Computed values

When Cs4Ag3AuO4 [No. 42] is calculated with DFT (PBEsol), the density is 5.894 g/cm³, the mean distance to the nearest neighbour is 2.328 Å, the lattice constant a is 6.138 Å, the lattice constant b is 14.19 Å, the lattice constant c is 14.45 Å and the mean distance from Au to its 2 nearest neighbours is 2.012 Å. When Ti2Br3Cl5 [P1] is calculated with PBE+D3(BJ), the density is 3.195 g/cm³, the mean distance to the nearest neighbour is 2.307 Å, the lattice constant a is 6.018 Å, the lattice constant b is 6.270 Å, the lattice constant c is 7.416 Å and the mean distance from Cl to its nearest neighbour is 2.297 Å. When Zr3CuAu3Pb2 [P-62m] is calculated with DFT (PBEsol), the density is 12.63 g/cm³, the mean distance to the nearest neighbour is 2.707 Å, the lattice constant a is 7.072 Å, the lattice constant c is 4.075 Å, the mean distance from Cu to its 6 nearest neighbours is 2.638 Å and the mean distance from Au to its 6 nearest neighbours is 2.767 Å. We ran DFT (r2SCAN) on YScB4 [Pmmm] and found that its density is 4.393 g/cm³, its mean distance to the nearest neighbour is 2.087 Å, its mean distance from Y to its 12 nearest neighbours is 2.654 Å and its mean distance from Sc to its 12 nearest neighbours is 2.606 Å. When SnSiO4 [Pmmm] is calculated with DFT (PBEsol), the density is 5.750 g/cm³, the mean distance to the nearest neighbour is 1.879 Å, the lattice constant a is 2.955 Å, the lattice constant b is 6.364 Å, the lattice constant c is 6.474 Å and the mean distance from Si to its 6 nearest neighbours is 1.888 Å. When Ni6BSi2 [No. 189] is calculated with DFT (PBEsol), the density is 7.761 g/cm³, the mean distance to the nearest neighbour is 2.212 Å, the lattice constant a is 6.085 Å, the lattice constant c is 2.797 Å and the mean distance from Ni to its 2 nearest neighbours is 2.196 Å. Experiment gives Ni6BSi2 (P-62m) a = 6.105, c = 2.895 Å (Fe2P type). When Pd7PtGe4Si4 [No. 6] is calculated with DFT (PBEsol), the density is 9.148 g/cm³, the mean distance to the nearest neighbour is 2.456 Å, the β of the conventional cell is 90.13 °, the mean distance from Pt to its 10 nearest neighbours is 2.670 Å and the mean distance from Pd to its 10 nearest neighbours is 2.694 Å. When NaNbO3 (sodium niobium oxide) [No. 161] is calculated with DFT (PBE), the density is 4.413 g/cm³, the mean distance to the nearest neighbour is 2.003 Å, the lattice constant a is 5.545 Å, the lattice constant c is 13.90 Å and the mean distance from Na to its 6 nearest neighbours is 2.499 Å. In experiments on it, a = 5.486, c = 13.73 Å (84 K, diffraction). In experiments on NaNbO3 (lueshite, Pbcm), the density is 4.575 g/cm³ (X-ray density). When HfZr2WO8 [No. 115] is calculated with DFT (PBEsol), the density is 8.765 g/cm³, the mean distance to the nearest neighbour is 2.084 Å, the lattice constant a is 3.562 Å, the mean distance from Hf to its 8 nearest neighbours is 2.195 Å and the mean distance from Zr to its 8 nearest neighbours is 2.203 Å. When MoS3 (molybdenum trisulphide) [No. 130] is calculated with r2SCAN+D3(BJ), the density is 3.389 g/cm³, the mean distance to the nearest neighbour is 2.144 Å, the lattice constant a is 5.773 Å, the lattice constant c is 11.30 Å and the mean distance from Mo to its 5 nearest neighbours is 2.292 Å. When Ca6Ag6As5P [P-6] is calculated with DFT (PBEsol), the density is 5.855 g/cm³, the mean distance to the nearest neighbour is 2.773 Å, the lattice constant a is 7.073 Å, the lattice constant c is 8.465 Å, the mean distance from P to its 9 nearest neighbours is 2.865 Å and the mean distance from As to its 9 nearest neighbours is 2.875 Å. When La4N3H3 [No. 10] is calculated with DFT (PBEsol), the density is 5.933 g/cm³, the mean distance to the nearest neighbour is 2.441 Å, the lattice constant a is 5.991 Å, the lattice constant b is 4.004 Å, the lattice constant c is 7.013 Å and the β of the conventional cell is 91.92 °. When Pd4As3PBr4 [No. 1] is calculated with DFT (PBE), the density is 5.917 g/cm³, the mean distance to the nearest neighbour is 2.406 Å, the lattice constant a is 5.907 Å, the lattice constant b is 6.884 Å, the lattice constant c is 6.909 Å and the mean distance from P to its 4 nearest neighbours is 2.345 Å. We ran DFT (PBEsol) on Cs3CuS [No. 194] and found that its density is 3.242 g/cm³, its mean distance to the nearest neighbour is 3.407 Å, its lattice constant a is 8.350 Å, its lattice constant c is 8.386 Å and its mean distance from S to its 6 nearest neighbours is 3.215 Å. When TaNbO5 [Pmn21] is calculated with DFT (PBEsol), the density is 6.068 g/cm³, the mean distance to the nearest neighbour is 1.879 Å, the lattice constant a is 3.831 Å, the lattice constant b is 3.906 Å, the lattice constant c is 12.94 Å and the mean distance from Ta to its 6 nearest neighbours is 1.991 Å. When CoIr3Si4 [No. 6] is calculated with DFT (PBEsol), the density is 11.68 g/cm³, the mean distance to the nearest neighbour is 2.353 Å, the lattice constant a is 5.487 Å, the lattice constant b is 3.092 Å, the lattice constant c is 6.270 Å and the β of the conventional cell is 90.49 °. We ran DFT (PBEsol) on Cs2HgTeS [No. 26] and found that its density is 5.047 g/cm³, its mean distance to the nearest neighbour is 2.892 Å, its lattice constant a is 4.767 Å, its lattice constant b is 8.289 Å, its lattice constant c is 10.43 Å and its mean distance from S to its nearest neighbour is 2.327 Å. When Al2BN3 [Amm2] is calculated with rVV10, the density is 2.523 g/cm³, the mean distance to the nearest neighbour is 1.583 Å, the lattice constant a is 6.284 Å, the lattice constant b is 8.819 Å, the lattice constant c is 5.074 Å and the mean distance from B to its 3 nearest neighbours is 1.475 Å. We ran DFT (r2SCAN) on L10 PdAu and found that its density is 15.59 g/cm³, its mean distance to the nearest neighbour is 2.831 Å, its mean distance from Au to its 12 nearest neighbours is 2.838 Å and its mean distance from Pd to its 12 nearest neighbours is 2.838 Å. We ran DFT (LDA) on ordered Cd0.2Zn0.8Te0.3S0.3Se0.4 [No. 6] and found that its density is 5.504 g/cm³, its mean distance to the nearest neighbour is 2.411 Å, its lattice constant a is 6.948 Å, its lattice constant b is 4.038 Å, its lattice constant c is 16.75 Å and its β of the conventional cell is 97.94 °. We ran DFT (PBEsol) on ZnBi2O6 [No. 31] and found that its density is 8.006 g/cm³, its mean distance to the nearest neighbour is 2.081 Å, its lattice constant a is 7.862 Å, its lattice constant b is 5.745 Å, its lattice constant c is 5.321 Å and its mean distance from Zn to its 6 nearest neighbours is 2.123 Å. When Si2Te3S [C2] is calculated with DFT (PBE), the density is 4.030 g/cm³, the mean distance to the nearest neighbour is 2.360 Å, the lattice constant a is 11.25 Å, the lattice constant b is 6.469 Å, the lattice constant c is 6.200 Å and the β of the conventional cell is 120.7 °. When W3SiC4 [P-43m] is calculated with DFT (PBEsol), the density is 10.72 g/cm³, the mean distance to the nearest neighbour is 1.934 Å, the lattice constant a is 4.598 Å, the mean distance from Si to its 4 nearest neighbours is 1.874 Å and the mean distance from W to its 4 nearest neighbours is 2.033 Å. We ran DFT (PBE) on Ga5P2N2As [No. 8] and found that its density is 4.956 g/cm³, its mean distance to the nearest neighbour is 2.114 Å, its lattice constant a is 12.21 Å, its lattice constant b is 3.657 Å, its lattice constant c is 8.924 Å and its β of the conventional cell is 120.2 °.